Computed values

Q: What does GGA-PBEsol give for a (0001) slab of trigonal TaGeSi (P3$_2$12) (6.6 Å thick)?
A: The density of states within about 0.2 eV of the Fermi energy is 0.772 states/eV per atom.

Task: estimate the LDA result for a sulfur atom occupying an arsenic lattice site in trigonal ordered In$_{0.5}$Ga$_{0.5}$As$_{0.5}$Sb$_{0.5}$ (P3m1) (on 1 of 9 sublattice sites).
Answer: lattice parameter a 4.277 angstrom, lattice parameter c 7.037 angstrom, average distance from the dopant site to its 4 nearest neighbors 2.588 angstrom and relative change in volume per atom 0.413 %

Q: What does GGA-PBEsol give for the (100) surface of SnGeSi (Imm2) (6.2 Å film, hydrogen-capped)?
A: The z$_{max}$ − z$_{min}$ of the non-H nuclei in the slab is 4.226 angstrom and the smallest separation between two non-hydrogen atoms is 2.340 angstrom.

Task: estimate the MACE-MPA-0 (machine-learned potential) result for a neutral zirconium-on-strontium antisite defect in tetragonal Sr$_2$ZrSnO$_6$ (I4/m) (30-atom supercell, referenced to the pure elements).
Answer: defect formation enthalpy ΔH$_f$ 2.92 eV

Q: What does r²SCAN give for a (100) slab of orthorhombic TaVN$_2$ (Imm2) (4.3 Å thick)?
A: The density of states within about 0.2 eV of the Fermi energy is 0.953 states/eV per atom.

Q: What does PBE+D3(BJ) give for the neutral germanium vacancy (site 1 of 2) in monoclinic SiGe$_2$N$_4$ (P2$_1$/m) (28-atom supercell) (remark: doubtful: the moment doesn't fit the electron count, so bands are partly filled on this k-mesh)?
A: The M$_{tot}$ per cell is 2.952 μB and the maximum local spin moment is 0.667 μB.

Q: What does r2SCAN+rVV10 give for a sheet of graphite (C) (P63/mmc) (2 layers) (remark: doubtful)?
A: The electron work function is 4.32 eV.
Experimentally, C (graphene, P63/mmc) has a work function of 4.6 eV (monolayer).

Task: estimate the LDA result for a two-dimensional crystal of monoclinic ZrPtS$_2$Se$_2$ (Pm) (1 monolayer) (remark: doubtful).
Answer: ionisation energy 5.85 eV

Task: estimate the HSE result for a silver atom occupying a cadmium lattice site (site 2 of 3) in monoclinic Mg$_2$ZnCd$_3$O$_6$ (Cm) (on 1 of 6 sublattice sites) (remark: doubtful).
Answer: computed widest band gap in the vicinity of the Fermi level 0.803 eV

Q: What does PET-OMAD-S (machine-learned potential) give for the (110) surface of TiSnS4 (Imma) (10.0 Å film)?
A: The surface energy γ is 0.37 J m-2.

Task: estimate the HSE result for a (11$\bar{2}$0) slab of hexagonal Na$_6$SbBi (P$\bar{6}$m2) (10.7 Å thick).
Answer: computed bandgap 0.75 eV

Q: What does EAM (force field) give for the (0001) surface of dhcp Co (P63/mmc) (10.1 Å film)?
A: The surface energy γ is 2.31 J m-2.
Experimentally, Co (Fm-3m) has a mean surface energy of 2.282 J/m² (high temperature, near melting point).

Task: estimate the SevenNet-0 (machine-learned potential) result for a phosphorus atom occupying a sulfur lattice site (site 2 of 3) in monoclinic ordered ZrSnS$_{2.5}$Se$_{1.5}$ (Cm) (on 1 of 10 sublattice sites).
Answer: substitution energy 1.39 eV

Q: What does r2SCAN+D3(BJ) give for a two-dimensional crystal of monoclinic ordered WSe$_{1.5}$S$_{0.5}$ (Cm) (N = 2 layers) (remark: doubtful)?
A: The EA is 3.76 eV.

Task: estimate the RPBE result for a (0001) slab of corundum-type In$_2$O$_3$ (R$\bar{3}$c) (9.8 Å thick).
Answer: ionisation energy 6.36 eV
Measurements on In2O3 (Ia-3) find an ionisation energy of 8.15 eV.

Q: What does GGA-PBE give for orthorhombic CoNi$_2$Cu$_3$ (Pmmm)?
A: The lattice parameter a is 2.527 angstrom, the b-axis lattice constant is 3.527 angstrom, the lattice parameter c is 7.649 angstrom, the mass per unit volume is 8.940 g/cc, the average nearest-neighbour interatomic distance is 2.492 angstrom and the minimum nearest-neighbour distance is 2.443 angstrom.

Task: estimate the HSE06@PBE result for a two-dimensional crystal of monoclinic GeP (C2/m) (1 monolayer).
Answer: EA 3.61 eV

Q: What does r²SCAN give for a neutral P-on-B antisite in GaBP2 (R3m) (28-atom cell, from the pure elements)?
A: The defect formation enthalpy ΔH$_f$ is 1.63 eV.

Task: estimate the TPSS result for a neutral calcium-on-indium antisite defect in hexagonal CaIn$_2$ (P6$_3$/mmc) (In-rich limit, 36-atom supercell) (remark: doubtful: it includes the strain energy of another functional's geometry).
Answer: defect formation enthalpy ΔH$_f$ 2.83 eV

Q: What does MACE-MPA-0 (machine-learned potential) give for the (001) surface of MgCuO2 (I41/amd) (6.8 Å film)?
A: The surface energy γ is 0.28 J m-2.

Task: estimate the GGA-PBEsol result for a germanium atom occupying an aluminum lattice site in rhombohedral MgScAlO$_4$ (R3m) (at a (0001) biaxial strain of +0.5% (ordered structure's axes), site fraction 1/4) (remark: doubtful: it includes the strain energy of another functional's geometry).
Answer: substitution energy 5.39 eV

Task: estimate the rev-vdW-DF2 result for a two-dimensional crystal of 1T-PtS$_2$ (P$\bar{3}$m1) (N = 2 layers).
Answer: computed lowest direct bandgap 1.274 eV

Q: What does PW91 give for a (110) slab of tetragonal Ti$_2$CN (P4/mmm) (4.2 Å thick)?
A: The density of states within about 0.2 eV of the Fermi energy is 0.372 states/eV per atom.

Q: What does HSE06@PBE give for zinc-blende SnC (F-43m)?
A: The computed bandgap is 1.57 eV.